Simulation summary

Crystal  Space group  System  experiment  Functional  Remark  Result
YAgS2  #5  -  -  DFT-PBEsol  -  calculated band gap 1.0 eV
AgTlI2  #140  at 4 GPa  AgTlI2 (I4/mcm) at ambient pressure: volume 33.30 Å³/atom (diffraction)  DFT-PBEsol  -  cell volume per atom 28 Å³ per atom
Mg2LiCuV2O8  #38  -  -  r2SCAN+D3(BJ)-ATM  doubtful  hole effective mass (harmonic mean over directions) 2.783 m_0
zinc tungstate (ZnWO4)  #88  -  ZnWO4 (P2/c): density 7.8 g/cm³ (experimental density)  hybrid DFT (HSE06)  -  mass density 7.416 g/cm³; nearest-neighbor distance averaged over all atoms 1.827 Å; lattice parameter along the a axis 4.787 Å; c 12.24 Å; mean Zn-site bond distance (CN = 8) 2.371 Å
barium pyrovanadate (Ba2V2O7)  #12  -  -  DFT-PBEsol  without LO-TO splitting  highest optical phonon frequency at Γ 896 cm⁻¹
ZrTi2CdIn2  #139  on the lattice of ZrTi2ZnIn2  -  r2SCAN+SOC  -  electronic density of states near the Fermi level (within about 0.4 eV) 0.786 states/eV per atom
Na3AuSe2  #167  -  -  DFT-PBEsol  -  effective mass of electrons 0.34 m_0
Pd3AgCu2  P4/mmm  -  -  DFT (r2SCAN)  -  lattice parameter along the a axis 2.964 Å; c 9.695 Å; mass density 10.80 g/cm³; nearest-neighbor distance averaged over all atoms 2.610 Å
ordered Ca0.5Sr0.5SbAs  #6  -  -  DFT-PBEsol  -  cell volume per atom 26 Å³ per atom
ordered Ga0.5Al0.5BSb2  #38  -  -  DFT (r2SCAN)  without LO-TO splitting  highest optical phonon frequency at Γ 528 cm⁻¹
In3Al2P4Sb  Imm2  +1.6% uniaxial strain along [100]  -  DFT (r2SCAN)  without LO-TO splitting  highest optical phonon frequency at Γ 404 cm⁻¹
Fr2AgBiBr2Cl4  #139  -  -  GAM  -  effective mass of electrons 0.37 m_0
ordered In0.25Ga0.25Al0.5P0.5Sb0.5  #3  -1.2% biaxial strain in the (001) plane  -  DFT (r2SCAN)  -  calculated smallest valence-to-conduction band gap at the same k-point 0.713 eV
scandium niobate (ScNbO4)  #15  -  -  SevenNet-0 (machine-learned potential)  -  cell volume per atom 11 Å³ per atom
Ga4BAs5  #119  -  -  r2SCAN+D4  -  calculated smallest valence-to-conduction band gap at the same k-point 0.818 eV
Bi2Sb4O8S  #2  -  -  MACE-MPA-0 (machine-learned potential)  -  cell volume per atom 21 Å³ per atom
Ta2AuAl  #123  -  -  PET-OMat-S (machine-learned potential)  -  cell volume per atom 17 Å³ per atom
AlSF  #129  -  -  PET-OMat-S (machine-learned potential)  doubtful: it relaxed to a cell whose proportions differ from the given one's by over 8%  cell volume per atom 16 Å³ per atom
Sc3AlIr4  Im-3m  -  -  PET-OMAD-S (machine-learned potential)  -  B_0 182 GPa
InGa3Al2P6  #25  -  -  TASK  -  hole effective mass (harmonic mean over directions) 0.387 m_0
Ba2SrNa  #99  -  -  DFT (r2SCAN)  -  ρλ product along [001] 63.09 10⁻¹⁶ Ω m²
TiIrRhAl6  #99  -  -  DFT (LDA)  -  electronic density of states near the Fermi level (within about 0.2 eV) 0.564 states/eV per atom
ScAuO2  #166  -  -  DFT-PBEsol  without LO-TO splitting  highest optical phonon frequency at Γ 664 cm⁻¹
Ba2BiTaO6  #148  -  -  AM05  -  direction-averaged optical dielectric constant 5.621; n_avg (long-wavelength limit, mean over directions) 2.371; n_e − n_o -0.022